At the PBE level, Nb2TaN3 (space group Cm) shows a calculated band gap of 0.0 eV.
At the PBEsol level, the (010) surface of CrVAs2 (space group Pmc2_1) (slab thickness = 18.5 Å) shows a calculated band gap of 0.0 eV.
At the HSE06@PBE level, MgZn3O4 (space group P3m1) shows a calculated band gap of 3.0 eV. In the lab, MgZn3O4 (alloy, P63mc) shows a band gap of 3.83 eV (film, optical absorption).
According to WC, the (001) surface of c-silicon (5.4 Å film with H-terminated surfaces) has a calculated band gap of 1.9 eV. In experiments on bulk Si (Fd-3m), the band gap is 1.11 eV (300 K).
At the PBE+D3(BJ) level, SnGeSi6O16 (space group C2) shows a calculated band gap of 4.0 eV.
According to PBEsol, Ir2CaSrO6 (space group Amm2) has a calculated band gap of 0.0 eV.
At the PBE level, the (001) surface of Ru2Ni2Cu (space group C2/m) (16.1 Å film) shows a calculated band gap of 0.0 eV.
At the vdW-DF-cx level, the (001) surface of tetragonal rutile stannic oxide (slab thickness = 4.8 Å) shows a calculated band gap of 0.4 eV. In the lab, bulk SnO2 (rutile, P42/mnm) shows a band gap of 3.7 eV (0 K).
At the PBE level, the (100) surface of Si3C2Ge (space group Imm2) (8.0 Å film) shows a calculated band gap of 0.2 eV.
According to PBE+D3(BJ), As2Te3 (space group C2/m) has a calculated band gap of 0.2 eV. As measured, As2Te3 (C2/m) has a band gap of 1.0 eV (298 K).
According to PBEsol, a (0001) surface slab of silicon dioxide (thickness ≈ 7 Å, Se substituted for the outermost O) has a calculated band gap of 2.3 eV.
At the PBE level, a (0001) surface slab of indium (thickness ≈ 14 Å, Ag substituted for the outermost In) shows a calculated band gap of 0.0 eV.